DFT results

ordered Ga0.5Al0.5Se0.875S0.125 (space group #156) was studied in HSE06+D3, where its mean atomic volume equals 25 Å³/atom.

Within PBEsol, Cu5Ni7 (space group #156) is found to have a mean atomic volume of 11 Å³/atom.

Within PBEsol, FeCoGa (space group I4mm) is found to have a mean atomic volume of 12 Å³/atom.

V8Co (space group #139) was studied in r²SCAN, where its mean atomic volume equals 13 Å³/atom.

Within PBEsol, Sr4Hg5La (space group P4/mmm) is found to have a mean atomic volume of 30 Å³/atom.

Within r2SCAN+rVV10, 1T-TaTe2 (space group #164) is found to have a mean atomic volume of 27 Å³/atom. In experiments on TaTe2 (C2/m), the volume is 26.32 Å³/atom (diffraction).

corundum-type Mg4Ta2O9 (biaxial ε∥ = +2%, (11-20) plane) was studied in SevenNet-0 (machine-learned potential), where its mean atomic volume equals 11 Å³/atom. In experiments on unstrained Mg4Ta2O9 (P-3c1), the volume is 10.82 Å³/atom (diffraction).

Within PET-OMAD-S (machine-learned potential), Hf3GaN2 (space group #71) is found to have a mean atomic volume of 14 Å³/atom.

Within r²SCAN, V2W4C3N3 (space group P3m1) is found to have a mean atomic volume of 10 Å³/atom.

Within PBEsol, Mo2As2P (space group #44) (Imm2-type order, 10% pairs of dissimilar atoms) is found to have a mean atomic volume of 17 Å³/atom.

NbIrCo2 (space group #38) was studied in PBEsol, where its mean atomic volume equals 13 Å³/atom.

Within rev-vdW-DF2, VPt3Se6Te2 (space group #156) (ε_[11-20] = +2%, uniaxial) is found to have a mean atomic volume of 22 Å³/atom.